* CdPb4S5 (space group I4/mmm), -2% uniaxial strain along [100]: PBEsol volume 24.5 Å³ per atom
* Hf3Co2Zr2Si5 (space group Pmm2): PBEsol volume 18.1 Å³ per atom
* tetragonal In5CuS4Se4 (space group No. 111): PBEsol volume 25.4 Å³ per atom
* Ba4Pt2AuZn (space group P-6m2), +2.4% biaxial strain in the (11-20) plane: HSE06 volume 41.1 Å³ per atom
* Mg2BeCd3Te6 (space group P3m1), -1.5% biaxial strain in the (0001) plane: PBEsol volume 31.4 Å³ per atom
* cubic LuF3 (space group No. 221): PBEsol volume 19.4 Å³ per atom
* rhombohedral Cr6V7 (space group No. 166), +4.5% (0001) biaxial strain: PBEsol volume 13.0 Å³ per atom
* Sn2Te3 (space group R-3m), +3% biaxial strain in the (0001) plane: r2SCAN+rVV10 (remark: doubtful: it relaxed to a cell whose proportions differ from the given one's by over 8%) volume 32.7 Å³ per atom
* trigonal TaTi5SiC3 (space group No. 156): revTPSS volume 13.3 Å³ per atom
* Cu4Cd2SnSiS2Se6 (space group Cm), +1% uniaxial strain along [001]: r²SCAN volume 22.7 Å³ per atom
* rhombohedral Ti2YLiO6 (space group No. 146): HSE06 volume 10.8 Å³ per atom
* trigonal Yb2O2Se (space group No. 164), 3 GPa: PET-OMat-S (machine-learned potential) volume 16.1 Å³ per atom; vs experimental value: Yb2O2Se (P-3m1) at ambient pressure: volume = 16.41 Å³/atom (diffraction)
* ZrTiS4 (space group P2/m), +1.5% biaxial strain in the (100) plane: HSE06+D3 volume 21.8 Å³ per atom
* tetragonal FeWTa2 (space group No. 123), antiferromagnetic order between adjacent (100) planes: PBEsol volume 15.3 Å³ per atom
* rhombohedral CdPb3Te4 (space group No. 166): GFN1-xTB (tight binding) volume 29.8 Å³ per atom
* orthorhombic Cd3Ti5 (space group No. 65): r2SCAN+SOC volume 18.1 Å³ per atom
* Mg6Cd2Zn4Te3Se9 (space group Pm): PET-OMat-S (machine-learned potential) volume 28.0 Å³ per atom
* MgHg4S4Te (space group I-4m2): r²SCAN volume 27.1 Å³ per atom
* In2Sb2B3N7 (space group Imm2): PBEsol volume 11.2 Å³ per atom
* monoclinic Ni2CoWMoSi4 (space group No. 5), 4 GPa: r²SCAN volume 13.6 Å³ per atom
* TiPtPb (space group F-43m): r²SCAN volume 20.8 Å³ per atom
* Gd2Ni2In (space group P4/mbm): HSE06 volume 20.4 Å³ per atom
* CdZn2HgSe3Te (space group Cc): r²SCAN volume 27.3 Å³ per atom
* monoclinic PbZnCdO4 (space group No. 10): PBEsol volume 12.8 Å³ per atom
* orthorhombic Tl2SnGeP4 (space group No. 42): rMS-RPBEl volume 25.6 Å³ per atom
* monoclinic Al2AgBa2O6 (space group No. 12): SevenNet-l3i5 (machine-learned potential) volume 17.8 Å³ per atom
* hexagonal LuKO2 (space group No. 194), 5 GPa: HSE06 volume 14.7 Å³ per atom
* tetragonal ZnCdSn2Se4 (space group No. 121): PBEsol volume 30.5 Å³ per atom
* tetragonal In2CaSb (space group No. 123), 4.5 GPa: mBEEF volume 24.5 Å³ per atom
* orthorhombic ZrHf3Se8 (space group No. 47): PBEsol (remark: doubtful: it relaxed to a cell whose proportions differ from the given one's by over 8%) volume 22.4 Å³ per atom
* ErSeI (space group Pmmn), +0.5% biaxial strain in the (001) plane: rVV10 (remark: not the ground state) volume 34.6 Å³ per atom
* rhombohedral Li2SiSeO6 (space group No. 146): MS2 volume 9.2 Å³ per atom